First-principles data

Formula & Space group & System & Theory & Remark & Atomic volume [A^3/atom] & expt. \\
\hline
rhombohedral MgPb$_{3}$Se$_{2}$Te$_{2}$ & R3m, rhombohedral & - & HSE06 & - & 29.7 & - \\
orthorhombic Sr$_{3}$GeH$_{2}$ & Cmcm, orthorhombic & - & PBEsol & - & 24.6 & - \\
cubic CaLi$_{2}$Ga & Fm$\bar{3}$m, cubic & - & PET-OMAD-S (machine-learned potential) & - & 19.2 & - \\
monoclinic ordered HgSe$_{0.75}$S$_{0.25}$ & Pm, monoclinic & - & PET-MAD-S 1.6+D3(BJ) (machine-learned potential) & - & 26.7 & - \\
monoclinic SrAg$_{2}$Te$_{2}$ & C2/c, monoclinic & - & HISS & - & 31.7 & - \\
CS2 & P42/mnm & +0.75% biaxial strain in the (001) plane & vdW-DF & - & 27.3 & - \\
In2AsP & Imma & - & PBEsol & - & 21.4 & - \\
monoclinic AlW$_{5}$ & C2/m, monoclinic & - & LDA & - & 15.2 & - \\
PtIrNiSi3 & Pm & - & PBEsol & - & 13.1 & - \\
TaSi2 & Cmcm & - & PET-MAD-S 1.6 (machine-learned potential) & - & 14.7 & TaSi2 (P6422): volume 14.47 Å³/atom (diffraction) \\
Sr2CaRhS6 & P21/c & - & optB88-vdW & - & 22.9 & - \\
monoclinic Ge$_{5}$Te$_{7}$ & C2/m, monoclinic & - & r²SCAN & - & 28.2 & - \\
InAl3PSb3 & R3m & - & LDA & - & 27.7 & - \\
trigonal Zn$_{2}$SnGeW$_{2}$O$_{12}$ & P$\bar{3}$, trigonal & - & PBEsol & - & 10.7 & - \\
Cd5ZnSSe5 & P3m1 & -3% biaxial strain in the (0001) plane & HSE06 & - & 26.5 & - \\
rhombohedral In$_{3}$Ga$_{4}$P$_{4}$As$_{3}$ & R3m, rhombohedral & - & r²SCAN & - & 23.7 & - \\
tetragonal germanium ditelluride & P4$_{1}$2$_{1}$2, tetragonal & - & MACE-MPA-0 (machine-learned potential) & doubtful: it relaxed to a cell whose proportions differ from the given one's by over 8% & 32.9 & - \\
YFeCd5 & P4/mmm & -0.8% biaxial strain in the (110) plane & PBEsol & not the ground state & 21.3 & - \\
orthorhombic Ni$_{2}$PtAl$_{5}$ & Imm2, orthorhombic & - & r²SCAN & - & 13.4 & - \\
PuFe3B2 & P6/mmm & - & MS-PBEl & doubtful & 10.6 & - \\
orthorhombic gallium orthotantalate & Immm, orthorhombic & - & r²SCAN & - & 10.9 & - \\
Mn3Si & Pm-3n & - & PBEsol & - & 10.6 & Mn3Si (Fm-3m): volume 11.71 Å³/atom (diffraction) \\
CaGd2Zn6 & P6/mmm & - & MACE-MPA-0 (machine-learned potential) & - & 21.3 & - \\
orthorhombic Ge$_{2}$SnSiO$_{8}$ & Pmmm, orthorhombic & -2% [001] uniaxial strain & PBEsol & - & 9.6 & - \\